First-principles data

Se2S (C2) by PBE+D3(BJ) → Voigt–Reuss–Hill shear modulus 14.85 GPa, polycrystalline Young's modulus (Hill) 36.48 GPa, ν<sub>VRH</sub> 0.228
PtNiAl<sub>3</sub> intermetallic (P3m1) by SevenNet-0 (machine-learned potential) → Voigt–Reuss–Hill shear modulus 37.98 GPa, polycrystalline Young's modulus (Hill) 104.3 GPa, C<sub>11</sub> 186.8 GPa, C<sub>12</sub> 114.3 GPa, C<sub>13</sub> 97.80 GPa, C<sub>33</sub> 239.2 GPa
Pb3CdSeSTe2 (P1) by PET-OMAD-S (machine-learned potential) → Voigt–Reuss–Hill shear modulus 20.04 GPa, polycrystalline Young's modulus (Hill) 52.77 GPa, highest Γ-point phonon frequency of the simulation cell 181.2 cm^-1, enthalpy of mixing ΔH<sub>mix</sub> from the R-3m end members Pb<sub>3</sub>CdSe<sub>2</sub>Te<sub>2</sub> and Pb<sub>3</sub>CdS<sub>2</sub>Te<sub>2</sub> 1.319 meV per atom, ν<sub>VRH</sub> 0.316, speed of sound (longitudinal, polycrystalline) 3.052 km s⁻¹
yttrium aluminum scandium nitride Y<sub>2</sub>AlSc<sub>4</sub>N<sub>7</sub> (C2/m) by PET-OMAD-S (machine-learned potential) → Voigt–Reuss–Hill shear modulus 133.0 GPa, polycrystalline Young's modulus (Hill) 323.5 GPa, highest Γ-point phonon frequency of the simulation cell 683.9 cm^-1, enthalpy of mixing ΔH<sub>mix</sub> from the C2/m end members Y<sub>3</sub>Sc<sub>4</sub>N<sub>7</sub> and Al<sub>3</sub>Sc<sub>4</sub>N<sub>7</sub> 58.69 meV per atom
C<sub>6</sub>HfN<sub>2</sub>Zr<sub>7</sub> (C2/m) by PET-OMat-S (machine-learned potential) → Voigt–Reuss–Hill shear modulus 162.1 GPa, polycrystalline Young's modulus (Hill) 391.2 GPa, highest Γ-point phonon frequency of the simulation cell 650.5 cm^-1, enthalpy of mixing ΔH<sub>mix</sub> from the C2/m end members HfZr<sub>7</sub>N<sub>8</sub> and HfZr<sub>7</sub>C<sub>8</sub> -46.21 meV per atom, ν<sub>VRH</sub> 0.206, speed of sound (longitudinal, polycrystalline) 7.668 km s⁻¹
tantalum tungsten carbide Ta<sub>3</sub>W<sub>3</sub>C<sub>5</sub> (Cm) by PET-OMAD-S (machine-learned potential) → Voigt–Reuss–Hill shear modulus 173.4 GPa, polycrystalline Young's modulus (Hill) 442.0 GPa, highest Γ-point phonon frequency of the simulation cell 743.3 cm^-1, ν<sub>VRH</sub> 0.274, speed of sound (longitudinal, polycrystalline) 5.979 km s⁻¹, transverse acoustic velocity v<sub>T</sub> in polycrystalline form 3.334 km s⁻¹
B2PN (P-4m2) by DFT (PBE) → Voigt–Reuss–Hill shear modulus 210.4 GPa, polycrystalline Young's modulus (Hill) 479.1 GPa, C<sub>11</sub> 498.2 GPa, C<sub>12</sub> 35.74 GPa
calcium tungsten oxide CaWO<sub>4</sub> (I4<sub>1</sub>/a) by r2SCAN meta-GGA → Voigt–Reuss–Hill shear modulus 38.49 GPa, polycrystalline Young's modulus (Hill) 100.3 GPa, C<sub>11</sub> 152.5 GPa, C<sub>12</sub> 66.36 GPa, C<sub>13</sub> 48.49 GPa, C<sub>33</sub> 135.2 GPa; vs observed: shear modulus = 37.23 GPa (tetragonal, 293 K, Hill average of single-crystal elastic constants), Young's modulus = 96 GPa, C11 = 143.87 GPa (single crystal), C12 = 55.4 GPa (single crystal, 293 K), C13 = 56.2 GPa (at 300 K), C33 = 128 GPa (single crystal, 293 K)
indium copper oxide InCu<sub>3</sub>O<sub>2</sub> (R-3m) by SevenNet-0 (machine-learned potential) (remark: doubtful: it relaxed to a cell whose proportions differ from the given one's by over 8%) → Voigt–Reuss–Hill shear modulus 14.80 GPa, polycrystalline Young's modulus (Hill) 41.69 GPa, C<sub>11</sub> 100.7 GPa, C<sub>12</sub> 57.68 GPa, C<sub>13</sub> 61.30 GPa, C<sub>33</sub> 132.1 GPa
Ba<sub>3</sub>Sr intermetallic (Fm-3m) by PET-OMAD-S (machine-learned potential) → Voigt–Reuss–Hill shear modulus 5.30 GPa, polycrystalline Young's modulus (Hill) 13.29 GPa, mixing energy relative to Ba and Sr in the Im-3m structure 1.030 meV per atom, ν<sub>VRH</sub> 0.254, speed of sound (longitudinal, polycrystalline) 2.088 km s⁻¹, transverse acoustic velocity v<sub>T</sub> in polycrystalline form 1.199 km s⁻¹
magnesium tin oxide MgSn<sub>5</sub>O<sub>6</sub> (Pm) by MACE-MPA-0+D3(BJ) (machine-learned potential) → Voigt–Reuss–Hill shear modulus 20.13 GPa, polycrystalline Young's modulus (Hill) 53.15 GPa, ν<sub>VRH</sub> 0.320
Cd9Zn2HgS12 (Cm) by PET-OMat-S (machine-learned potential) → Voigt–Reuss–Hill shear modulus 18.89 GPa, polycrystalline Young's modulus (Hill) 50.78 GPa, highest Γ-point phonon frequency of the simulation cell 288.7 cm^-1, enthalpy of mixing ΔH<sub>mix</sub> from the Cm end members Cd<sub>3</sub>ZnS<sub>4</sub> and Cd<sub>3</sub>HgS<sub>4</sub> -2.489 meV per atom, ν<sub>VRH</sub> 0.344, speed of sound (longitudinal, polycrystalline) 4.092 km s⁻¹
Ge<sub>3</sub>N<sub>4</sub>O<sub>2</sub>Si (P1) by DFT (PBEsol) → Voigt–Reuss–Hill shear modulus 67.70 GPa, polycrystalline Young's modulus (Hill) 162.3 GPa, highest Γ-point phonon frequency of the simulation cell 978.8 cm^-1, enthalpy of mixing ΔH<sub>mix</sub> from the Cmc21 end members Ge<sub>2</sub>N<sub>2</sub>O and Si<sub>2</sub>N<sub>2</sub>O 1.439 meV per atom, ν<sub>VRH</sub> 0.199, speed of sound (longitudinal, polycrystalline) 6.586 km s⁻¹
TiTaWMo intermetallic (Cmm2) by EAM (force field) → Voigt–Reuss–Hill shear modulus 86.23 GPa, polycrystalline Young's modulus (Hill) 226.4 GPa, ν<sub>VRH</sub> 0.313, speed of sound (longitudinal, polycrystalline) 5.001 km s⁻¹, transverse acoustic velocity v<sub>T</sub> in polycrystalline form 2.611 km s⁻¹, Debye characteristic temperature from elastic data 340.3 K
HgZn3Te2Se2 (Cm) by Stillinger-Weber (force field) → Voigt–Reuss–Hill shear modulus 25.96 GPa, polycrystalline Young's modulus (Hill) 68.83 GPa, highest Γ-point phonon frequency of the simulation cell 307.5 cm^-1, enthalpy of mixing ΔH<sub>mix</sub> from the Cm end members HgZn<sub>3</sub>Se<sub>4</sub> and HgZn<sub>3</sub>Te<sub>4</sub> 24.05 meV per atom, ν<sub>VRH</sub> 0.326, speed of sound (longitudinal, polycrystalline) 3.998 km s⁻¹
ilmenite-type O<sub>3</sub>SiZn (R-3) by rigid-ion Morse (force field) → Voigt–Reuss–Hill shear modulus 80.88 GPa, polycrystalline Young's modulus (Hill) 213.7 GPa, C<sub>11</sub> 378.4 GPa, C<sub>12</sub> 165.9 GPa, C<sub>13</sub> 83.43 GPa, C<sub>33</sub> 376.5 GPa
Mg3CdO4 (P-43m) by RPBE → Voigt–Reuss–Hill shear modulus 33.26 GPa, polycrystalline Young's modulus (Hill) 89.54 GPa, highest Γ-point phonon frequency of the simulation cell 498.9 cm^-1, enthalpy of mixing ΔH<sub>mix</sub> from the F-43m end members CdO and MgO -6.535 meV per atom, ν<sub>VRH</sub> 0.346, speed of sound (longitudinal, polycrystalline) 6.174 km s⁻¹
PdNiGeSi (Pmm2) by MACE-MPA-0 (machine-learned potential) → Voigt–Reuss–Hill shear modulus 40.07 GPa, polycrystalline Young's modulus (Hill) 108.1 GPa, C<sub>11</sub> 133.8 GPa, C<sub>12</sub> 109.6 GPa, C<sub>13</sub> 87.28 GPa, C<sub>33</sub> 260.5 GPa
NaSc₂AgO₄ (C2/m) by MACE-MPA-0+D3(BJ) (machine-learned potential) → Voigt–Reuss–Hill shear modulus 44.51 GPa, polycrystalline Young's modulus (Hill) 118.1 GPa
potassium sodium selenide KNa<sub>3</sub>Se<sub>2</sub> (P-4m2) by DFT-LDA → Voigt–Reuss–Hill shear modulus 10.77 GPa, polycrystalline Young's modulus (Hill) 28.41 GPa, enthalpy of mixing ΔH<sub>mix</sub> from the Fm-3m end members K<sub>2</sub>Se and Na<sub>2</sub>Se 33.70 meV per atom
Ge<sub>3</sub>Si (P-4m2) by GFN1-xTB (tight binding) → Voigt–Reuss–Hill shear modulus 36.81 GPa, polycrystalline Young's modulus (Hill) 94.53 GPa, mixing energy relative to Si and Ge in the Fd-3m structure -35.36 meV per atom, ν<sub>VRH</sub> 0.284, speed of sound (longitudinal, polycrystalline) 5.322 km s⁻¹, transverse acoustic velocity v<sub>T</sub> in polycrystalline form 2.924 km s⁻¹
Ti<sub>2</sub>TaMo<sub>3</sub> intermetallic (Cmmm) by EAM (force field) → Voigt–Reuss–Hill shear modulus 79.19 GPa, polycrystalline Young's modulus (Hill) 208.2 GPa
AgAu intermetallic (P4/mmm) by EAM (force field) → Voigt–Reuss–Hill shear modulus 34.50 GPa, polycrystalline Young's modulus (Hill) 95.49 GPa, highest Γ-point phonon frequency of the simulation cell 168.3 cm^-1, mixing energy relative to Ag and Au in the Fm-3m structure 1.003 meV per atom, ν<sub>VRH</sub> 0.384, speed of sound (longitudinal, polycrystalline) 3.481 km s⁻¹
scandium indium nitride ScInN<sub>2</sub> (Pmmn) by SevenNet-0 (machine-learned potential) → Voigt–Reuss–Hill shear modulus 80.40 GPa, polycrystalline Young's modulus (Hill) 207.6 GPa, ν<sub>VRH</sub> 0.291, speed of sound (longitudinal, polycrystalline) 6.544 km s⁻¹, transverse acoustic velocity v<sub>T</sub> in polycrystalline form 3.554 km s⁻¹, Debye characteristic temperature from elastic data 512.2 K
Y3LuO3S3 (Pm) by MACE-MPA-0 (machine-learned potential) → Voigt–Reuss–Hill shear modulus 23.59 GPa, polycrystalline Young's modulus (Hill) 62.59 GPa, highest Γ-point phonon frequency of the simulation cell 501.5 cm^-1, enthalpy of mixing ΔH<sub>mix</sub> from the Pm end members Y<sub>4</sub>O<sub>3</sub>S<sub>3</sub> and Lu<sub>4</sub>O<sub>3</sub>S<sub>3</sub> 2.333 meV per atom, ν<sub>VRH</sub> 0.327, speed of sound (longitudinal, polycrystalline) 4.284 km s⁻¹
Ge<sub>3</sub>HfO<sub>16</sub>Si<sub>4</sub> (P1) by MACE-MPA-0 (machine-learned potential) → Voigt–Reuss–Hill shear modulus 19.86 GPa, polycrystalline Young's modulus (Hill) 47.84 GPa, highest Γ-point phonon frequency of the simulation cell 1118 cm^-1, ν<sub>VRH</sub> 0.204, speed of sound (longitudinal, polycrystalline) 4.185 km s⁻¹, transverse acoustic velocity v<sub>T</sub> in polycrystalline form 2.551 km s⁻¹
Al<sub>2</sub>AsGaSb<sub>2</sub> (P3m1) by PET-OMat-S (machine-learned potential) → Voigt–Reuss–Hill shear modulus 30.86 GPa, polycrystalline Young's modulus (Hill) 77.27 GPa, C<sub>11</sub> 97.60 GPa, C<sub>12</sub> 31.91 GPa, C<sub>13</sub> 25.17 GPa, C<sub>33</sub> 107.4 GPa
SeTeZn<sub>2</sub> (Cm) by PET-OMAD-S (machine-learned potential) → Voigt–Reuss–Hill shear modulus 25.14 GPa, polycrystalline Young's modulus (Hill) 65.41 GPa, highest Γ-point phonon frequency of the simulation cell 211.5 cm^-1
defect stannite HgIn<sub>2</sub>Te<sub>4</sub> by PET-OMAD-S (machine-learned potential) → Voigt–Reuss–Hill shear modulus 14.14 GPa, polycrystalline Young's modulus (Hill) 36.25 GPa, C<sub>11</sub> 39.48 GPa, C<sub>12</sub> 24.65 GPa, C<sub>13</sub> 20.41 GPa, C<sub>33</sub> 39.05 GPa; vs observed: C11 = 43.1 GPa (defect stannite, single crystal, 77 K, ultrasonic), C12 = 25.4 GPa (defect stannite, single crystal, ultrasonic pulse superposition), C13 = 21.8 GPa (defect stannite, single crystal, ultrasonic pulse superposition), C33 = 44.7 GPa (defect stannite, single crystal, 77 K, ultrasonic)
Co<sub>5</sub>NiCu<sub>2</sub> intermetallic (P2/m) by PET-OMat-S (machine-learned potential) → Voigt–Reuss–Hill shear modulus 80.75 GPa, polycrystalline Young's modulus (Hill) 211.2 GPa, highest Γ-point phonon frequency of the simulation cell 279.5 cm^-1, enthalpy of mixing ΔH<sub>mix</sub> from the R-3m end members Ni<sub>3</sub>Cu and Co<sub>3</sub>Cu 7.887 meV per atom
Hf<sub>3</sub>S<sub>2</sub>Se<sub>2</sub>Si<sub>4</sub>Zr (I4mm) by DFT (PBEsol) (remark: doubtful) → Voigt–Reuss–Hill shear modulus 87.78 GPa, polycrystalline Young's modulus (Hill) 213.6 GPa, ν<sub>VRH</sub> 0.217, speed of sound (longitudinal, polycrystalline) 5.576 km s⁻¹, transverse acoustic velocity v<sub>T</sub> in polycrystalline form 3.354 km s⁻¹, Debye characteristic temperature from elastic data 429.1 K
InGa5P3SbAs2 (Pm) by GFN1-xTB (tight binding) → Voigt–Reuss–Hill shear modulus 30.89 GPa, polycrystalline Young's modulus (Hill) 80.05 GPa, highest Γ-point phonon frequency of the simulation cell 338.1 cm^-1